* MnP-type chromium(III) phosphide, (001) facet, 5.9 Å film: DFT (LDA) (remark: doubtful: it includes the strain energy of another functional's geometry) specific surface energy 2.93 J/m²
* N2TaW (Pmm2): DFT-PBE volume 10.6 A^3/atom
* CdZn5S6 (P3m1), neutral Zn vacancy (site 1 of 5), 36-atom cell, from the pure elements: PET-OMat-S+D3(BJ) (machine-learned potential) ΔE_f 3.94 eV
* NiAs-type CrSb (P63/mmc): DFT-PBE a 4.015 angstrom, lattice parameter c 5.860 angstrom, density 7.054 g cm⁻³, avg. NN distance r_NN 2.742 angstrom, minimum interatomic distance 2.742 angstrom; vs experimental value: a = 4.117, c = 5.434 Å (single crystal, 120 K, single-crystal X-ray diffraction), density = 7.11 g/cm³
* BrCl3Li4 (Cmmm), neutral Li-site vacancy (V_Li) (next to 1 Br and 5 Cl), 32-atom cell: DFT-PBE average nearest-neighbor outward relaxation at the defect site 0.077 angstrom, displacement d_max of the most displaced host atom 0.194 angstrom
* CsCl-type caesium bromide, neutral Cs-site vacancy (V_Cs), 32-atom cell: DFT-PBEsol (remark: doubtful) M_tot per cell 0.258 μB, largest local spin magnetic moment μ_spin 0.011 μB
* zinc-blende AlAs (F-43m), Eu substituting for Al, 1 in 27: DFT-r2SCAN (remark: doubtful) M_tot per cell 7.017 μB, largest local spin magnetic moment μ_spin 6.533 μB
* ZrO2 (zirconium(IV) oxide), (100)-cut slab, about 9 Å thick, with Hf for the outermost Zr: DFT (LDA) VBM depth below vacuum 5.57 eV